Simulation summary

| Crystal | Space group | Case | Theory | Remark | Result | measured |
|---|---|---|---|---|---|---|
| hafnium trisulfide (HfS3) | P2_1/m | - | DSH | - | calculated largest gap near EF 2.279 eV; calculated gap between the highest occupied and lowest unoccupied levels 2.279 eV | optical gap 1.95 eV (ZrSe3 type, diffuse reflectance spectroscopy) |
| F6HfV | Fm-3m | neutral F vacancy, 32 atoms per supercell, pure elements as reference | DFT-r2SCAN | - | E_form 6.7 eV | - |
| GaPt2Zr2 | C2/c | - | DFT-r2SCAN | - | closest atom–atom distance 2.601 Å | - |
| CoCr2Te4 | C2/m | - | DFT-HSE06 | - | mean density of states in a window of roughly ±0.2 eV centred on EF 0.232 states/eV per atom; spin polarization around the Fermi energy 27.98 %; highest spin moment of any atom 3.466 μ_B | - |
| Al2Ir | P-62m | - | PET-OMAD-S (machine-learned potential) | - | compression modulus 174 GPa | - |
| IrAsTe | Pmn21 | neutral Ir-on-Te antisite, 24-atom cell | rSCAN | doubtful: the moment doesn't fit the electron count, so bands are partly filled on this k-mesh | calculated largest gap near EF 0.366 eV; calculated gap between the highest occupied and lowest unoccupied levels 0.000 eV | - |
| AlMg2Pt | P6_3/mmc | (0001)-oriented surface, slab thickness = 12.9 Å | optPBE-vdW | - | mean density of states in a window of roughly ±0.2 eV centred on EF 0.307 states/eV per atom | - |
| Al5Co4V | P4/mmm | (101)-oriented surface, slab thickness = 8.3 Å | DFT-r2SCAN | doubtful | mean density of states in a window of roughly ±0.2 eV centred on EF 0.378 states/eV per atom; spin polarization around the Fermi energy 9.83 %; highest spin moment of any atom 1.716 μ_B | - |
| Mo8V | I4/mmm | (110)-oriented surface, slab thickness = 13.2 Å | r2SCAN+SOC | - | electron work function 4.6 eV | - |
| AgN2NaO4 | Fdd2 | - | DFT-r2SCAN | - | unit-cell parameter a 7.417 Å; unit-cell parameter b 11.02 Å; c-axis lattice parameter 10.59 Å | a = 7.913, b = 10.857, c = 10.721 Å (diffraction, on the paper's own axes) |
| AlCo3Mn2 | Cmmm | (010)-oriented surface, slab thickness = 17.8 Å | DFT-r2SCAN | - | electron work function 4.7 eV | - |
| AgAuGe2La | I-4m2 | - | DFT-HSE06 | - | calculated band-gap energy 0.0 eV | - |
| Ba4I5P | P-1 | Se replacing I (site 3 of 3), sublattice concentration 1/15 | r2SCAN+D3(BJ) | doubtful: it includes the strain energy of another functional's geometry | substitution energy 1.3 eV | - |
| LaIrIn4 | Pmma | (001) surface, 7.4 Å film | DFT-r2SCAN | - | surface formation energy 1.0 J/m^2 | - |
| Ti6CN2O3 | C2/m | (100) surface, 19.1 Å film | DFT-PBEsol | - | electron work function 2.4 eV | - |
| Cu2Sb-type manganese aluminum germanide | - | Si replacing Ge, sublattice concentration 1/8 | DFT-r2SCAN | doubtful | substitution energy -0.2 eV | - |
| Li2MnSnSe4 | I-4 | - | DFT-r2SCAN | - | calculated largest gap near EF 1.864 eV; calculated gap between the highest occupied and lowest unoccupied levels 1.864 eV | Li2MnSnSe4 (orthorhombic): band gap 2.03 eV |
| CaO6SeTi | P312 | - | DFT-HSE06 | - | unit-cell parameter a 4.984 Å; c-axis lattice parameter 5.022 Å; calculated density 4.041 g/cm³; average nearest-neighbor distance 1.874 Å; average nearest-neighbor distance around Ti (CN = 6) 1.948 Å | - |
| Na4S3Se | P3m1 | - | mTASK | - | me* 0.72 m₀ | - |
| Pb4Se3Te | I4/mmm | - | MS1 | - | calculated largest gap near EF 0.326 eV; calculated gap between the highest occupied and lowest unoccupied levels 0.326 eV | - |
| titanium trisulfide (TiS3) | P2_1/m | Co replacing Ti, sublattice concentration 1/8 | r2SCAN+rVV10 | - | calculated largest gap near EF 0.283 eV; calculated gap between the highest occupied and lowest unoccupied levels 0.283 eV | undoped TiS3 (P21/m): band gap 1.3 eV |
| InNi4Y | F-43m | neutral N at an interstitial site, 24 atoms per supercell, pure elements as reference | PET-OMat-S (machine-learned potential) | - | E_form 0.7 eV | - |
| Hf4PdPt | P4/mmm | - | DFT-PBEsol | - | compression modulus 156 GPa | - |
| Ag3Au2Cu2 | Cmmm | - | EAM (force field) | - | V/N 16 Å^3/atom | - |